Simulation summary

rocksalt indium phosphide was studied in r2SCAN, where its bulk modulus B<sub>0</sub> equals 85 GPa. Experimentally, it has a bulk modulus of 130 GPa (NaCl, high-pressure phase, extrapolated to zero pressure, ADXD).

Within r2SCAN+rVV10, Hg<sub>2</sub>IBr<sub>3</sub> [R-3] is found to have a shear modulus G of 2 GPa and a Young's modulus (Y) of 6 GPa.

Within r2SCAN+rVV10, KZn4P3 [R-3m] is found to have a ρ<sub>calc</sub> of 4.16 g cm⁻³, an energy relative to the most stable decomposition products of -3 meV per atom and a cohesion energy of 2.68 eV per atom.

alpha-Rh<sub>2</sub>As was studied in PBE, where its magnetic moment equals 0.0 Bohr magnetons per atom.

Within r2SCAN+U, MnPd<sub>3</sub>O<sub>6</sub> [Cmmm] is found to have a magnetic moment of 0.0 Bohr magnetons per atom.

Within r2SCAN, Li<sub>3</sub>CaF<sub>5</sub> [Cmcm] is found to have a volume per atom of 10 Å³ per atom.

LiNi<sub>2</sub>FeO<sub>4</sub> [P2/c] (transition: Curie) was studied in r2SCAN+U linear response, Monte Carlo, where its Curie temperature from linear response equals 333 K.

Within r2SCAN+rVV10, CsHgI<sub>3</sub> [P4/mbm] is found to have a magnetic moment of 0.0 Bohr magnetons per atom.

Within r2SCAN+U, Ba3Fe4WO12 [P312] is found to have a ρ<sub>calc</sub> of 4.75 g cm⁻³.

lanthanum fluoride selenide (LaSeF) [P6<sub>3</sub>/mmc] was studied in HSE06, where its theoretical band gap equals 2.6 eV. Experiment gives LaSeF (P63/mmc) a band gap of 2.81 eV (powder, diffuse reflectance).

Within r2SCAN+rVV10, Rb<sub>2</sub>LuInBr<sub>6</sub> [Pc] is found to have a magnetic moment of 0.0 Bohr magnetons per atom.

sodium cobalt phosphate (NaCoPO<sub>4</sub>) [Pc] was studied in PBE, where its ρ<sub>calc</sub> equals 2.90 g cm⁻³, its energy relative to the most stable decomposition products equals 12 meV per atom and its cohesion energy equals 4.97 eV per atom.

NaOH·4H<sub>2</sub>O [Imm2] was studied in r2SCAN+rVV10, where its magnetic moment equals 0.0 Bohr magnetons per atom.

lanthanum vanadite (LaVO<sub>3</sub>) [Imma] was studied in r2SCAN+U, where its volume per atom equals 12 Å³ per atom. In the lab, LaVO3 (Pnma) shows a volume of 12.11 Å³/atom (diffraction).

Mn7S2Cl10 [P2/m] (transition: Curie) was studied in r2SCAN+U+rVV10 fit to orders, mean field, where its mean-field Curie temperature from energy mapping equals 143 K.

Within r2SCAN, K<sub>2</sub>NaIF<sub>2</sub> [P4/mmm] is found to have a volume per atom of 23 Å³ per atom.

Within PBE, Cu3NbMoO7 [R3m] (no spin) is found to have a volume per atom of 61 Å³ per atom.

VMo3O6 [Pc] was studied in r2SCAN+U, where its volume per atom equals 12 Å³ per atom.

Within HSE06, LuOF [P21/m] is found to have a heat of formation of -4.0 eV per atom.

Na<sub>3</sub>LiCu<sub>2</sub>S<sub>3</sub> [P4/nmm] was studied in HSE06, where its theoretical band gap equals 1.9 eV.

Within r2SCAN, MnPtP [Pnma] is found to have a ρ<sub>calc</sub> of 10.55 g cm⁻³, an energy relative to the most stable decomposition products of 199 meV per atom, a cohesion energy of 4.63 eV per atom and a DOS(E<sub>F</sub>) of 0.19 per eV per atom.

NiPd<sub>3</sub>Zn [I4mm] (double counting: fixed, kelvin: 600) was studied in PBEsol+DMFT at 600 K with a fixed double counting, where its minimum of the magnetic-ion character at the VBM and at the CBM (DMFT, 0 if gapless or if the gap is set by a wide band) equals 0.0 %.

Within HSE06, barium selenide (BaSe) [P6<sub>3</sub>/mmc] is found to have a theoretical band gap of 3.1 eV. Experiment gives BaSe (Fm-3m) a band gap of 3.58 eV.

Within r2SCAN, U<sub>5</sub>BN<sub>4</sub> [I4/m] (remark: the magnetic order is undecided) is found to have a maximum local moment m<sub>max</sub> of 1.55 μB, a saturation magnetization of 0.03 T, a modulus of the electron spin polarization P(E<sub>F</sub>) of 5 % and a ferromagnetic stabilization energy relative to the lowest competing magnetic order of -1 meV per magnetic atom.